crystal & symmetry & functional & remark & top zone-centre optical mode [1/cm] & observed \\
\hline
monoclinic SrS$_{4}$O$_{13}$ & #15 & r2SCAN+rVV10 & without LO-TO splitting & 1418 & - \\
cubic K$_{2}$LiTlF$_{6}$ & #225 & r2SCAN & without LO-TO splitting & 502 & - \\
monoclinic TlAu(CN)$_{4}$ & #12 & r2SCAN & without LO-TO splitting & 2255 & - \\
InGaO$_{3}$ II & - & r2SCAN+rVV10 & without LO-TO splitting & 681 & - \\
monoclinic Na$_{3}$Al(PO$_{4}$)$_{2}$ & #15 & r2SCAN & without LO-TO splitting & 1193 & - \\
Ca13Mg8Te7O42 & R3 & r2SCAN & without LO-TO splitting & 785 & - \\
tetragonal KTaO$_{2}$Cl$_{2}$ & #123 & r2SCAN & without LO-TO splitting & 492 & - \\
rhombohedral Os$_{4}$GeSi$_{3}$ & #146 & r2SCAN & without LO-TO splitting & 472 & - \\
HfMo2O8 & P4/nnc & r2SCAN & without LO-TO splitting & 992 & - \\
Lu3Al2F15 & P2/c & r2SCAN & without LO-TO splitting & 645 & - \\
monoclinic SrBi$_{2}$Al$_{2}$O$_{7}$ & #12 & r2SCAN & without LO-TO splitting & 740 & - \\
rhombohedral zirconium vanadate & #148 & r2SCAN & without LO-TO splitting & 1018 & ZrV2O7 (Pa-3): highest zone-centre phonon 1023 cm⁻¹ (powder, 295 K, Raman) \\